When Fe4 Sb2 Zr3 [#189] is calculated with GGA-PBEsol, the lattice constant a is 6.562 Å, the c lattice constant is 3.938 Å, the calculated density is 8.376 g/cm³, the avg. NN distance rNN is 2.482 Å, the distance from zirconium to the closest atom in its first coordination shell is 2.444 Å and the first-shell Zr bond distance (max.) is 2.444 Å.

When Co1 Fe1 Ge1 V1 [#216] is calculated with GGA-PBE, the lattice constant a is 5.761 Å, the calculated density is 8.280 g/cm³, the avg. NN distance rNN is 2.495 Å, the distance from germanium to the closest atom in its first coordination shell is 2.495 Å and the first-shell Ge bond distance (max.) is 2.495 Å.

When B5 In1 N6 [#189] (under 6 GPa pressure) is calculated with r2SCAN+D3(BJ), the lattice constant a is 4.609 Å, the c lattice constant is 6.024 Å, the calculated density is 3.789 g/cm³, the avg. NN distance rNN is 1.504 Å, the distance from boron to the closest atom in its first coordination shell is 1.384 Å and the first-shell B bond distance (max.) is 1.538 Å.

We ran GGA-PBEsol on Ag4 Cl1 I3 [#8] (under 0.5 GPa pressure) and found that its lattice constant a is 16.29 Å, its length of lattice vector b is 4.489 Å, its c lattice constant is 7.616 Å, its calculated density is 5.699 g/cm³ and its avg. NN distance rNN is 2.670 Å.

When Cu1 Ge1 O2 [#99] (under 1 GPa pressure) is calculated with r2SCAN+rVV10, the lattice constant a is 3.720 Å, the c lattice constant is 3.848 Å, the calculated density is 5.244 g/cm³, the avg. NN distance rNN is 1.950 Å and the avg. NN distance at the Cu site (4 neighbors) is 1.897 Å.

We ran r²SCAN on Ge1 S1 Sn1 Te1 [#123] (under 3 GPa pressure) and found that its lattice constant a is 4.077 Å, its c lattice constant is 5.929 Å, its calculated density is 5.912 g/cm³, its avg. NN distance rNN is 2.883 Å, its distance from tellurium to the closest atom in its first coordination shell is 2.883 Å and its first-shell Te bond distance (max.) is 2.965 Å.

When Br6 Cu1 K2 Pb1 [#225] is calculated with r²SCAN, the lattice constant a is 10.91 Å, the calculated density is 4.237 g/cm³ and the avg. NN distance rNN is 2.862 Å.

We ran GGA-PBEsol on Br2 H1 Na1 Zn1 [#47] (under 15 GPa pressure) and found that its lattice constant a is 3.272 Å, its length of lattice vector b is 3.414 Å, its c lattice constant is 6.899 Å, its calculated density is 5.370 g/cm³, its avg. NN distance rNN is 2.235 Å and its distance from sodium to the closest atom in its first coordination shell is 2.847 Å.

We ran GGA-PBEsol on C2 Hf2 N3 Ti3 [#8] ((010)-plane biaxial strain: -1.5%) and found that its lattice constant a is 10.07 Å, its length of lattice vector b is 3.116 Å, its c lattice constant is 7.470 Å, its calculated density is 9.178 g/cm³, its avg. NN distance rNN is 2.141 Å and its distance from nitrogen to the closest atom in its first coordination shell is 2.137 Å.

When InGaN2 [P3m1] (+3% biaxial strain in the (11-20) plane) is calculated with GGA-PBE, the lattice constant a is 3.459 Å, the c lattice constant is 5.729 Å, the calculated density is 6.098 g/cm³, the avg. NN distance rNN is 2.044 Å, the distance from gallium to the closest atom in its first coordination shell is 1.983 Å and the first-shell Ga bond distance (max.) is 2.108 Å.

When Fe1 Sn2 W1 [#4] ((010)-plane biaxial strain: +1.6%) is calculated with GGA-PBE, the lattice constant a is 5.416 Å, the length of lattice vector b is 5.053 Å, the c lattice constant is 5.422 Å, the calculated density is 10.70 g/cm³, the avg. NN distance rNN is 2.672 Å and the distance from tungsten to the closest atom in its first coordination shell is 2.773 Å.

When gamma-Y2Si2O7 [#14] ((001)-plane biaxial strain: -0.75%) is calculated with GGA-PBEsol, the lattice constant a is 4.672 Å, the length of lattice vector b is 10.74 Å, the c lattice constant is 5.615 Å, the calculated density is 4.103 g/cm³, the avg. NN distance rNN is 1.742 Å and the distance from oxygen to the closest atom in its first coordination shell is 1.629 Å. In the lab, unstrained Y2Si2O7 (γ, P21/c) shows a density of 4.04 g/cm³ (theoretical density).

We ran GGA-PBEsol on corundum-type In2O3 [R-3c] (-2% biaxial strain in the (0001) plane) and found that its lattice constant a is 5.397 Å, its c lattice constant is 14.85 Å, its calculated density is 7.387 g/cm³, its avg. NN distance rNN is 2.111 Å, its distance from indium to the closest atom in its first coordination shell is 2.111 Å and its first-shell In bond distance (max.) is 2.240 Å. Experiment gives unstrained In2O3 (R-3c) a = 5.483, c = 14.493 Å (powder XRD). Experiment gives unstrained In2O3 (hexagonal, R-3c) a density of 7.311 g/cm³.

When vacancy-ordered double perovskite Rb2SnBr6 [Fm-3m] is calculated with r²SCAN, the lattice constant a is 10.76 Å, the calculated density is 4.104 g/cm³ and the avg. NN distance rNN is 2.885 Å. Experimentally, it has a = 10.577 Å (single crystal, 101 K, single-crystal X-ray diffraction).

When N3 Nb1 Ti1 Zr1 [#44] is calculated with GGA-PBEsol, the lattice constant a is 3.091 Å, the length of lattice vector b is 4.394 Å, the c lattice constant is 9.335 Å, the calculated density is 7.179 g/cm³, the avg. NN distance rNN is 2.156 Å and the distance from titanium to the closest atom in its first coordination shell is 2.110 Å.

When Al2 Ga1 In2 P5 [#160] is calculated with GGA-PBEsol, the lattice constant a is 3.976 Å, the c lattice constant is 48.82 Å, the calculated density is 3.787 g/cm³ and the avg. NN distance rNN is 2.394 Å.

We ran GGA-PBEsol on Al1 Cu1 [#123] ((001)-plane biaxial strain: +0.75%) and found that its lattice constant a is 2.839 Å, its c lattice constant is 3.253 Å, its calculated density is 5.733 g/cm³, its avg. NN distance rNN is 2.584 Å, its distance from copper to the closest atom in its first coordination shell is 2.584 Å and its first-shell Cu bond distance (max.) is 2.839 Å. In experiments on unstrained Al1 Cu1 (body-centered orthorhombic), the density is 5.13 g/cm³.

We ran GGA-PBEsol on Hf1 O9 Pb3 Ti2 [#65] and found that its lattice constant a is 5.631 Å, its length of lattice vector b is 16.89 Å, its c lattice constant is 4.006 Å, its calculated density is 9.064 g/cm³ and its avg. NN distance rNN is 2.091 Å.

When Co2PF [R-3m] is calculated with GGA-PBEsol, the lattice constant a is 2.674 Å, the c lattice constant is 19.50 Å, the calculated density is 6.926 g/cm³, the avg. NN distance rNN is 2.213 Å, the distance from phosphorus to the closest atom in its first coordination shell is 2.184 Å and the first-shell P bond distance (max.) is 2.184 Å.

We ran GGA-PBEsol on Pb2TiSnO6 [P4mm] and found that its lattice constant a is 3.992 Å, its c lattice constant is 8.174 Å, its calculated density is 8.627 g/cm³, its avg. NN distance rNN is 2.080 Å, its distance from oxygen to the closest atom in its first coordination shell is 1.816 Å and its first-shell O bond distance (max.) is 2.105 Å.

When Ge1 Hf1 O8 Zr2 [#115] is calculated with GGA-PBEsol, the lattice constant a is 3.513 Å, the c lattice constant is 10.51 Å, the calculated density is 7.194 g/cm³, the avg. NN distance rNN is 2.008 Å, the distance from germanium to the closest atom in its first coordination shell is 1.965 Å and the first-shell Ge bond distance (max.) is 1.965 Å.

When W2ReO9 [P-3m1] (+0.8% biaxial strain in the (0001) plane) is calculated with GGA-PBEsol, the lattice constant a is 5.410 Å, the c lattice constant is 6.506 Å, the calculated density is 7.028 g/cm³, the avg. NN distance rNN is 1.890 Å, the distance from oxygen to the closest atom in its first coordination shell is 1.883 Å and the first-shell O bond distance (max.) is 1.922 Å.

When Cl6 Cs1 Rb1 Sr2 [#38] ((001)-plane biaxial strain: +1%) is calculated with r²SCAN, the lattice constant a is 10.93 Å, the length of lattice vector b is 4.371 Å, the c lattice constant is 13.98 Å, the calculated density is 3.015 g/cm³, the avg. NN distance rNN is 2.991 Å and the distance from strontium to the closest atom in its first coordination shell is 2.861 Å.

When In4 S1 Se1 Te2 [#42] (under 2 GPa pressure) is calculated with GGA-PBEsol, the lattice constant a is 6.894 Å, the length of lattice vector b is 11.08 Å, the c lattice constant is 10.97 Å, the calculated density is 6.543 g/cm³, the avg. NN distance rNN is 2.795 Å and the distance from indium to the closest atom in its first coordination shell is 2.505 Å.

When Hf1 Nb2 O8 Zr1 [#38] is calculated with r²SCAN, the lattice constant a is 3.566 Å, the length of lattice vector b is 7.128 Å, the c lattice constant is 10.23 Å, the calculated density is 7.455 g/cm³, the avg. NN distance rNN is 2.046 Å and the distance from hafnium to the closest atom in its first coordination shell is 2.046 Å.

When Br1 I1 Li2 [#123] is calculated with r²SCAN, the lattice constant a is 4.106 Å, the c lattice constant is 5.764 Å, the calculated density is 3.771 g/cm³ and the avg. NN distance rNN is 2.882 Å.

We ran DFT-LDA on Hf1 Si2 Ti1 [#26] ((001)-plane biaxial strain: +3%) and found that its lattice constant a is 3.775 Å, its length of lattice vector b is 10.40 Å, its c lattice constant is 6.469 Å, its calculated density is 7.387 g/cm³, its avg. NN distance rNN is 2.546 Å and its distance from hafnium to the closest atom in its first coordination shell is 2.645 Å.

We ran GGA-PBEsol on Cr1 N3 Ti2 [#71] ((001)-plane biaxial strain: +0.8%) and found that its lattice constant a is 2.981 Å, its length of lattice vector b is 4.210 Å, its c lattice constant is 8.730 Å, its calculated density is 5.751 g/cm³, its avg. NN distance rNN is 2.062 Å and its distance from chromium to the closest atom in its first coordination shell is 2.065 Å.

We ran GGA-PBE on RuMn3O8 [Pm] (+1.6% uniaxial strain along [100]) (remark: not the ground state; doubtful) and found that its lattice constant a is 4.811 Å, its length of lattice vector b is 2.898 Å, its c lattice constant is 9.256 Å, its calculated density is 5.068 g/cm³, its avg. NN distance rNN is 1.910 Å and its distance from ruthenium to the closest atom in its first coordination shell is 1.945 Å.

When N2 W1 Zr1 [#174] is calculated with r²SCAN, the lattice constant a is 5.273 Å, the c lattice constant is 5.863 Å, the calculated density is 10.69 g/cm³ and the avg. NN distance rNN is 2.102 Å.

When PbCl2-type SrF2 is calculated with GGA-PBE, the lattice constant a is 6.383 Å, the length of lattice vector b is 3.853 Å, the c lattice constant is 7.511 Å, the calculated density is 4.517 g/cm³, the avg. NN distance rNN is 2.489 Å and the distance from fluorine to the closest atom in its first coordination shell is 2.470 Å. As measured, SrF2 (cubic, Fm-3m) has a density of 4.277 g/cm³ (single crystal, 300 K).

We ran GGA-PBEsol on Ge1 In2 O7 Si1 [#8] and found that its lattice constant a is 6.600 Å, its length of lattice vector b is 8.771 Å, its c lattice constant is 4.848 Å, its calculated density is 5.351 g/cm³, its avg. NN distance rNN is 1.764 Å and its cell angle beta (conventional cell) is 102.0 deg.